First-principles data

AsGaIn2P2 in #99 by PBE+D4 (remark: doubtful: it includes the strain energy of another functional's geometry) => energy of mixing from In3AsP2 and Ga3AsP2 in the P4mm structure 51.05 meV/atom
BiSi2NbO8 in I-4m2, (100) surface, 6.8 Å film by GGA-PBEsol => ionization potential 6.6 eV
MgZnO2 in Pmmn, (100) surface, 7.6 Å film by MACE-MPA-0 (machine-learned potential) => surface energy 1.7 J/m²
MgO in Fm-3m, (001) surface, 8.5 Å film by DFT-LDA => electron affinity 1.3 eV [measured: MgO (Fm-3m): electron affinity = 1.2 eV]
ClIn, nanosheet by BLYP => computed band gap 2.9 eV
SrAlGe in P-6m2 by r²SCAN => lattice constant a 4.297 Å, lattice constant c 4.780 Å, density 4.067 g/cm³, mean distance to the nearest neighbour 2.802 Å, mean distance from Al to its 3 nearest neighbours 2.481 Å [measured: a = 4.304, c = 4.741 Å (experimental lattice constant quoted from Evans et al.)]
(110)-oriented Heusler GeMnNi2 surface in #225, 6.1 Å thick by MACE-MPA-0 (machine-learned potential) => surface energy 1.3 J/m²
CSi6Sn in #111, B_Si defect (next to 1 C), substitution level 1/24 by DFT-LDA => density of states within about 0.4 eV of the Fermi level 0.239 states/eV per atom
(11-20)-oriented AsIn2N surface in #160, 7.7 Å thick by GGA-PBEsol => surface energy 0.4 J/m²
HfTiN2 in P-3m1, (10-10) surface, 8.0 Å film by MACE-MPA-0 (machine-learned potential) => surface energy 1.6 J/m²
O5Ta2 in #65, W_Ta defect, 12.5% W doping by GGA-PBEsol (remark: doubtful) => net spin moment of the cell 0.375 μB, largest spin moment on one atom 0.108 μB
(11-20)-oriented CuPt-ordered Al0.5Ga0.5As surface in #160, 8.0 Å thick by GGA-PBEsol => electron affinity 4.2 eV
Ag3Cu3Sn2 in Pmm2, Pd substituting for Ag (site 2 of 2), under -0.75% of biaxial strain in the (100) plane (on the ordered crystal's own axes), 1 in 12 by GGA-PBE (remark: doubtful: it includes the strain energy of another functional's geometry) => substitution energy -0.9 eV
ordered Zn0.5Cd0.5SeO3 in #14 by PBE+D3 => hole mass (harmonic mean over directions) 2.401 m_e
(111)-oriented L12 GaNi3 surface, 8.3 Å thick by PET-OMat-S (machine-learned potential) => surface energy 1.6 J/m²
B4FeTh in #65 by r²SCAN => formation energy -0.5 eV per atom
(100)-oriented AuPd surface in #129, 7.2 Å thick by GGA-PBE => density of states within about 0.2 eV of the Fermi level 0.972 states/eV per atom
rutile F2Zn in #136 by GGA-PBEsol => lattice constant a 4.721 Å, lattice constant c 3.139 Å, density 4.909 g/cm³, mean distance to the nearest neighbour 2.028 Å, mean distance from Zn to its 6 nearest neighbours 2.039 Å [measured: a = 4.703, c = 3.134 Å (296 K), density = 4.95 g/cm³ (298 K)]
Cs3Mg3BrCl8 in Cm by GGA-PBEsol => computed band gap 4.6 eV
Sc2SeTe2 in #166, nanosheet, thickness of 2 layers by optB86b-vdW (remark: doubtful: the gap is so narrow that the bands may be crossed or inverted) => computed band gap 0.1 eV
ordered CdSe0.1S0.1Te0.8 in #6 by r²SCAN => formation energy -0.6 eV per atom
WMoSeTe3 in P3m1 by PBE0 => computed widest gap near the Fermi level 1.775 eV, computed gap between filled and empty levels 1.775 eV
AsCa2Cl in #156, S_Cl defect, substitution level 1/9 by PBE+D3(BJ) => substitution energy 1.5 eV
Ru3RhAl4 in Im-3m, Ni substituting for Rh, 1 in 4 by r2SCAN+rVV10 => density of states within about 0.4 eV of the Fermi level 0.610 states/eV per atom
ordered BiSbTe2.5Se0.5, nanosheet by r²SCAN (remark: doubtful) => ionization potential 5.3 eV
ordered Cd0.75Hg0.25Se in #156, Al_Cd defect (site 1 of 3), substitution level 1/12 by PET-MAD-S 1.6 (machine-learned potential) => substitution energy -0.4 eV
Co2FeMn in #44 by MACE-MPA-0 (machine-learned potential) => volume 12 Å³ per atom
(11-20)-oriented AlAs2Ga2P surface in #156, 4.0 Å thick by PBE+D3(BJ) => electron affinity 3.5 eV
ordered Mg0.5Cd0.25Zn0.25O in #156 by GGA-PBEsol => lattice constant a 3.323 Å, lattice constant c 10.75 Å
(100)-oriented Al3AsN2 surface in #44, 4.9 Å thick by PBE+D3(BJ) => electron affinity 4.1 eV
ZrTiN2 in P-6m2, (11-20) surface, 4.6 Å film by GGA-PBE => density of states within about 0.2 eV of the Fermi level 0.676 states/eV per atom
Ga2S2Te in I41md, neutral S vacancy, 30-atom cell, from the pure elements by GGA-PBE (remark: doubtful: it includes the strain energy of another functional's geometry) => formation energy 2.0 eV